{"formula": "monoclinic NiV2Se4", "sg": "C2/m", "xc": "DFT (r2SCAN)", "calculated density [g/cm³]": 6.01}
{"formula": "rhombohedral Zn2TaN3", "sg": "R-3m", "xc": "hybrid DFT (HSE06)", "calculated Eg^dir [eV]": 1.42, "calculated density [g/cm³]": 8.42, "formation energy with respect to competing phases [meV atom⁻¹]": 103}
{"formula": "orthorhombic RbKGa2H4", "sg": "Amm2", "xc": "DFT (r2SCAN)", "formation energy per atom [eV atom⁻¹]": -0.30}
{"formula": "tetragonal CsPdPS4", "sg": "I4/mcm", "xc": "r2SCAN+rVV10", "net magnetic moment μ [μB/atom]": 0.00}
{"formula": "rhombohedral GeP3 (germanium triphosphide)", "sg": "R-3m", "xc": "DFT (PBE)", "calculated density [g/cm³]": 3.75, "formation energy with respect to competing phases [meV atom⁻¹]": 4, "cohesive energy (E_coh) [eV atom⁻¹]": 3.55, "N(EF) [per eV per atom]": 0.22}
{"formula": "monoclinic RbNa(N3)2", "sg": "C2/c", "xc": "DFT (r2SCAN)", "cell volume per atom [Å^3/atom]": 17.8}
{"formula": "orthorhombic Mn6PdAu2", "sg": "Fmmm", "xc": "DFT (r2SCAN)", "calculated density [g/cm³]": 9.97, "formation energy with respect to competing phases [meV atom⁻¹]": 8, "cohesive energy (E_coh) [eV atom⁻¹]": 3.71, "N(EF) [per eV per atom]": 0.49}
{"formula": "rhombohedral TlAlF6", "sg": "R-3", "xc": "PBE0", "formation energy per atom [eV atom⁻¹]": -2.80}
{"formula": "orthorhombic LuAlSi", "sg": "Cmcm", "xc": "DFT (PBE)", "bulk modulus B [GPa]": 93}
{"formula": "chalcopyrite copper gallium ditelluride", "xc": "the RPA on the volume (on PBEsol's orbitals)", "equilibrium volume V0 within the random phase approximation (RPA) [Å^3/atom]": 27.20}
{"formula": "HgSn3", "sg": "R-3m", "xc": "r2SCAN+rVV10", "net magnetic moment μ [μB/atom]": 0.00}
{"formula": "Lu2S3", "sg": "R-3c", "xc": "DFT (PBE)", "formation energy per atom [eV atom⁻¹]": -2.01}
{"formula": "CrSi2O5(OH)", "sg": "C2", "xc": "r2SCAN+U", "net magnetic moment μ [μB/atom]": 0.00}
{"formula": "orthorhombic W3B", "sg": "Pnma", "case": "no spin", "xc": "DFT (r2SCAN)", "modulus of elasticity in shear [GPa]": 147, "Young's modulus [GPa]": 383}
{"formula": "tetragonal NdMnNiGe2", "sg": "P4_2/mmc", "xc": "DFT (r2SCAN)", "remark": "4f levels left out", "calculated VBM–CBM gap [eV]": 0.00}
{"formula": "trigonal Gd2CH2", "sg": "P-3m1", "xc": "DFT (r2SCAN)", "bulk modulus B [GPa]": 93}
{"formula": "CsTaVO5", "sg": "C2/m", "xc": "DFT (r2SCAN)", "modulus of elasticity in shear [GPa]": 36.6, "Young's modulus [GPa]": 93}
{"formula": "trigonal BaMnFe4O8", "sg": "P3", "xc": "r2SCAN+U", "formation energy per atom [eV atom⁻¹]": -1.95}
{"formula": "orthorhombic Li2MgSiSe4", "sg": "Pmn2_1", "xc": "r2SCAN+rVV10", "calculated density [g/cm³]": 3.41, "formation energy with respect to competing phases [meV atom⁻¹]": 4, "cohesive energy (E_coh) [eV atom⁻¹]": 3.71}
{"formula": "BaZnAl", "sg": "P-6m2", "xc": "DFT (LDA)", "cell volume per atom [Å^3/atom]": 27.5}
{"formula": "rhombohedral In2Se3 (indium sesquiselenide)", "sg": "R3m", "xc": "DD-RSH-CAM with spin-orbit coupling", "calculated VBM–CBM gap [eV]": 1.57, "expt.": "band gap 1.25 eV (alpha (3R), rhombohedral layered, 300 K, scanning tunnelling spectroscopy)"}
{"formula": "triclinic MnV3O(OH)10·H2O", "sg": "P1", "xc": "r2SCAN+U+rVV10", "cell volume per atom [Å^3/atom]": 7.7}
{"formula": "cubic Ni2FeSe4", "sg": "Fd-3m", "xc": "DFT (r2SCAN)", "cell volume per atom [Å^3/atom]": 18.8}
{"formula": "monoclinic La2O2(TeO3)", "sg": "P2_1", "xc": "DFT (PBE)", "calculated density [g/cm³]": 5.70, "formation energy with respect to competing phases [meV atom⁻¹]": 15, "cohesive energy (E_coh) [eV atom⁻¹]": 5.91}
{"formula": "YCu4Al8", "sg": "I4/mmm", "xc": "DFT (PBE)", "formation energy per atom [eV atom⁻¹]": -0.31}
{"formula": "monoclinic KCr5Se8", "sg": "P2/m", "xc": "DFT (r2SCAN)", "remark": "the magnetic order is undecided", "maximum magnetic moment on an individual atom [Bohr magnetons]": 3.01, "magnetisation μ0M [T]": 0.55, "E(lowest non-FM order) − E(FM) [meV per magnetic atom]": 0.0}
{"formula": "Fe3PtN", "sg": "Pm-3m", "xc": "r2SCAN+rVV10, at 300 K with vibrations", "equilibrium volume at 300 K (r2SCAN + phonons) [Å^3/atom]": 11.45}
{"formula": "rhombohedral CaMnCl6", "sg": "R3", "xc": "r2SCAN+U", "cell volume per atom [Å^3/atom]": 27.0}
{"formula": "hexagonal RbI (rubidium iodide)", "sg": "P6_3/mmc", "xc": "rev-vdW-DF2", "net magnetic moment μ [μB/atom]": 0.00}
{"formula": "monoclinic KNbCl6 (potassium hexachloroniobate(V))", "sg": "C2/c", "xc": "r2SCAN+rVV10", "calculated density [g/cm³]": 2.77, "formation energy with respect to competing phases [meV atom⁻¹]": -22, "cohesive energy (E_coh) [eV atom⁻¹]": 3.74}
{"formula": "tetragonal ZnBe3Se4", "sg": "I-42m", "xc": "r2SCAN+rVV10", "cell volume per atom [Å^3/atom]": 18.3}
{"formula": "orthorhombic LiNpO3", "sg": "Cmcm", "xc": "DFT (r2SCAN)", "formation energy per atom [eV atom⁻¹]": -2.90}